Computed values

## WSTe in P$\bar{6}$m2, +1.2% biaxial strain in the (0001) plane
PET-MAD-S 1.6+D3(BJ) (machine-learned potential) results
remark: without LO-TO splitting
top zone-centre optical mode: 404 cm^-1

## MnFeTi$_{2}$O$_{6}$ in R3
WC results
DOS within ~0.2 eV of E$_{F}$: 0.401 states/eV per atom
spin polarization near the Fermi level: 92.75 %
maximum local spin moment: 3.858 Bohr magnetons

## Li$_{2}$SrTa$_{2}$S$_{7}$ in I4/mmm, at 8 GPa
DFT (PBE) results
calculated band-gap energy: 0.00 eV

## zincblende cuprous bromide
MS2 results
average volume per atom: 22.7 Å³ per atom
lab value: volume = 23.03 Å³/atom (diffraction)

## Li18Si3Ge5 in P3m1
DFT (r2SCAN) results
remark: doubtful: it includes the strain energy of another functional's geometry
formation energy per atom: -0.33 eV/atom

## Sc2GaAl in Cmmm, +1.6% biaxial strain in the (100) plane
PET-OMAD-S (machine-learned potential) results
average volume per atom: 18.8 Å³ per atom

## bismuth orthotantalate in Cmmm
HSE06@PBE results
calculated band-gap energy: 3.08 eV
lab value: BiTaO4 (P-1): band gap = 3.06 eV (powder, UV-vis diffuse reflectance)

## TiSnS$_{4}$ in Imma
PET-MAD-S 1.6 (machine-learned potential) results
remark: without LO-TO splitting
top zone-centre optical mode: 366 cm^-1

## ε1-tricopper germanide in Pmmn, +1.2% shear strain between [001] and [100]
DFT (PBEsol) results
mean nearest-neighbor separation: 2.550 Å
shortest bond length from Ge to its first coordination sphere: 2.551 Å
longest Ge bond length in the first coordination shell: 2.646 Å

## Na$_{4}$SrCS in P$\bar{6}$m2
SevenNet-l3i5 (machine-learned potential) results
remark: without LO-TO splitting
top zone-centre optical mode: 275 cm^-1

## CoZnO3 in R-3
DFT-LDA results
maximum local spin moment: 0.696 Bohr magnetons

## La$_{2}$YLuO$_{6}$ in P3m1, +1% uniaxial strain along [0001], other dimensions held
DFT (PBE) results
electron effective mass m*: 1.09 m₀

## Cs$_{3}$CuF$_{5}$ in P4/mbm, +1.5% uniaxial strain along [110]
DFT (r2SCAN) results
total magnetic moment per atom: 0.11 μB per atom

## Y$_{3}$Al$_{5}$N$_{8}$ in Cmm2
DFT (PBE) results
remark: doubtful: it includes the strain energy of another functional's geometry
formation energy per atom: -1.14 eV/atom

## YSc2N3 in P-3m1, +2% uniaxial strain along [0001]
DFT (r2SCAN) results
strain-induced change in total energy: 5.879 meV/atom
axial stress under uniaxial loading (tensile positive): 7.600 GPa

## YP in Fm-3m
PET-OMat-S (machine-learned potential) results
Hill-averaged shear modulus G$_{H}$: 56.14 GPa
Hill Young's modulus E$_{H}$: 137.2 GPa
elastic modulus C$_{11}$: 192.7 GPa
elastic modulus C$_{12}$: 27.19 GPa
elastic modulus C$_{44}$: 43.10 GPa

## ordered Sn$_{0.5}$Si$_{0.5}$As in P3m1
LAK results
average volume per atom: 27.5 Å³ per atom

## HfZrGe2O8 in I-4m2
DFT (PBEsol) results
formation energy per atom: -2.63 eV/atom

## Be$_{5}$CoO$_{6}$ in Cm
DFT (r2SCAN) results
remark: not the ground state; doubtful: it includes the strain energy of another functional's geometry
formation energy per atom: -2.57 eV/atom

## GeSi$_{5}$ in Imm2
DFT (PBE) results
calculated smallest direct gap: 1.097 eV

## RhCo in Pm-3m
DFT (PBE) results
mean Fermi velocity ⟨v$_{F}$⟩: 3.025 10⁵ m/s
spin polarization near the Fermi level: -82.37 %
maximum local spin moment: 2.193 Bohr magnetons
ΔE relative to P$\bar{3}$m1: 90.00 meV/atom

## ordered Sc$_{0.5}$Al$_{0.5}$N in P4/mmm
DFT-LDA results
formation energy per atom: -1.86 eV/atom

## NiZnO2 in Cm
PET-OMat-S (machine-learned potential) results
remark: not the ground state
Θ$_{D}$ (elastic): 297.8 K

## KLi$_{4}$NbO$_{5}$ in P$\bar{1}$
DFT (PBEsol) results
lattice parameter a: 5.762 Å
lattice constant b: 5.891 Å
unit cell dimension c: 8.177 Å
crystallographic density D$_{x}$: 3.351 g/cm³
mean nearest-neighbor separation: 1.985 Å
shortest bond length from Li to its first coordination sphere: 1.885 Å
lab value: a = 8.169, b = 5.922, c = 5.897 Å (single crystal, X-ray diffraction, on the paper's own axes)